Simulation summary

In experiments on Cd (P63/mmc), the volume is 21.59 Å³/atom (diffraction).
Q: What does r2SCAN give for hcp elemental cadmium [P6_3/mmc, no. 194] (non-spin-polarized)?
A: The volume is 22 Å³ per atom.

Task: estimate the r2SCAN+rVV10 result for the (013) face of AgIn2I3 [Pnma, no. 62].
Answer: specific surface energy 0.2 J m-2

Task: estimate the r2SCAN result for the (210) surface of ZnTiN2 [Pna21] (remark: may be polar).
Answer: specific surface energy 1.9 J m-2

Q: What does r2SCAN+rVV10 give for Bi8Ge7TcTe20 [P1, no. 1]?
A: The total magnetic moment per atom is 0.0 Bohr magnetons per atom.

Task: estimate the r2SCAN+rVV10 result for the (111) face of SnSe3 [Cmcm, no. 63].
Answer: specific surface energy 0.1 J m-2

Measurements on Pb2GeS4 (P21/c) find a band gap of 2.29 eV (α, monoclinic).
Q: What does HSE06 give for Pb2GeS4 [P2_1/c, no. 14]?
A: The calculated direct gap Eg^dir is 2.95 eV and the calculated energy gap including spin-orbit interaction is 2.49 eV.

Q: What does r2SCAN+rVV10 give for Mg2Ga2O5 [Ima2]?
A: The calculated density is 4.85 g/cc, the ΔE vs. competing phases is 152 meV per atom and the crystal binding energy relative to isolated atoms is 5.09 eV atom⁻¹.

Q: What does r2SCAN+rVV10 give for CdIn2GeN4 [I-42m, no. 121]?
A: The calculated density is 6.88 g/cc, the ΔE vs. competing phases is 12 meV per atom and the crystal binding energy relative to isolated atoms is 3.88 eV atom⁻¹.

Task: estimate the r2SCAN result for θ-Fe4Al13.
Answer: enthalpy of formation -0.2 eV atom⁻¹

Q: What does r2SCANh give for Sc3InNb4(PO4)8(SO4)4 [P1, no. 1]?
A: The volume is 14 Å³ per atom.

Task: estimate the r2SCAN result for Sm4NiZn [F-43m, no. 216].
Answer: minimum site-exchange energy of two unlike atoms 0.72 eV

Task: estimate the r2SCAN result for BaSr2In6O12 [P-6, no. 174].
Answer: enthalpy of formation -2.2 eV atom⁻¹